Task: estimate the DFT-PBE result for AsIn₂P in Cm, #8.
Answer: volume 27.8 Å³ per atom

Task: estimate the DFT-PBE result for a BGaP₂(112̄0) slab in R3m, #160 (t_film = 3.5 Å).
Answer: electron affinity 3.88 eV

Q: What does vdW-DF-cx give for an O₅Ta₂(010) slab in Cmmm, #65 (t_film = 19.7 Å) (remark: doubtful: it includes the strain energy of another functional's geometry)?
A: The surface energy is 0.96 J/m².

Task: estimate the PBE+D3(BJ) result for an Al₃AsIn₂Sb₄(112̄0) slab in R3m, #160 (t_film = 6.7 Å).
Answer: electron affinity 4.62 eV

Q: What does PBE+D3(BJ) give for an isolated sheet of Se₄SnTa in P2/m, #10 (2-layer-thick film)?
A: The work function is 5.32 eV.

When CdS (P63mc) is measured, the ionisation energy is 7.26 eV (photoemission).
Task: estimate the HSE06@PBE result for a wurtzite CdS(101̄0) slab (t_film = 7.3 Å).
Answer: ionization potential 6.61 eV

In experiments on LaO3Rh (Pnma), the band gap is 1.35 eV.
Task: estimate the DFT-PBEsol result for orthorhombic LaO₃Rh.
Answer: calculated widest gap near the Fermi level 0.556 eV and calculated gap between filled and empty levels 0.556 eV

Task: estimate the DFT-r2SCAN result for a CaLi₂O₄Si(100) slab in I4̄2m, #121 (t_film = 10.1 Å) (remark: doubtful: the cell may not be fully relaxed).
Answer: electron affinity 2.72 eV

Q: What does rev-vdW-DF2 give for Zn substituting for Al (site 2 of 5) in WCrAl10 in P312 (1 in 30)?
A: The density of states within about 0.4 eV of the Fermi level is 0.281 states/eV per atom.

Q: What does DFT-PBE give for Sr2MoRuO6 in I4/m (remark: doubtful)?
A: The hole mass (harmonic mean over directions) is 2.035 m_e.

Task: estimate the HSE06@PBE result for Al₅As₃Sb₂ in C2, #5.
Answer: calculated band gap 1.89 eV

Task: estimate the DFT (LDA) result for a film, in (110) orientation, of BiNa₃ (approximately 13 Å thick).
Answer: work function 3.19 eV

Task: estimate the DFT-HSE06 result for an As₂Ga₂InSb(112̄0) slab in P3m1, #156 (t_film = 10.7 Å).
Answer: calculated band gap 1.31 eV

Q: What does HSE06@PBE give for the (010) surface of Ca2PbO4 in Pbam (19.8 Å film)?
A: The electron affinity is 3.50 eV.

Q: What does PET-OMAD-S (machine-learned potential) give for a neutral hydrogen interstitial defect in GeSi₂Sn in P3m1, #156 (36-atom supercell, referenced to the pure elements)?
A: The formation energy is 0.81 eV.

Q: What does DFT-PBEsol give for a Ga₃Pt₂(0001) slab in P3̄m1, #164 (t_film = 21.0 Å)?
A: The density of states within about 0.2 eV of the Fermi level is 0.223 states/eV per atom.

Task: estimate the rev-vdW-DF2 result for MoNbSe₂Te₂ in P6̄m2, #187.
Answer: density of states within about 0.4 eV of the Fermi level 0.508 states/eV per atom

Task: estimate the LAK result for the neutral oxygen self-interstitial in sapphire (Al₂O₃) (O-rich limit, 40-atom supercell) (remark: doubtful: it includes the strain energy of another functional's geometry).
Answer: formation energy 3.97 eV

Q: What does PET-OMat-S (machine-learned potential) give for a CGe₂K₂S(112̄0) slab in P3m1, #156 (t_film = 3.5 Å)?
A: The surface energy is 0.02 J/m².

Q: What does optB88-vdW give for an isolated sheet of Pt₂STe in R3m, #160 (2-layer-thick film)?
A: The density of states within about 0.2 eV of the Fermi level is 0.530 states/eV per atom.

Task: estimate the DFT-PBEsol result for the (100) surface of InBi in P4/nmm (4.9 Å film).
Answer: mean distance to the nearest neighbour 3.159 Å, distance between the film's outermost nuclei 2.640 Å and shortest distance between two atoms 3.159 Å

Task: estimate the DFT-r2SCAN result for a neutral silicon-on-carbon antisite defect (site 1 of 6) in C₆Si₅Sn in Cm, #8 (supercell of 24 atoms).
Answer: mean outward shift of the defect site's first shell of neighbours 0.212 Å and largest shift of a host atom 0.287 Å

Measurements on HfN (Fm-3m) find a work function of 3.7 eV.
Task: estimate the revPBE result for a rock-salt HfN(001) slab in Fm3̄m, #225 (t_film = 13.6 Å).
Answer: work function 1.83 eV

Task: estimate the PET-OMat-S (machine-learned potential) result for the (10-10) surface of wurtzite CdSe in P63mc (7.5 Å film).
Answer: surface energy 0.23 J/m²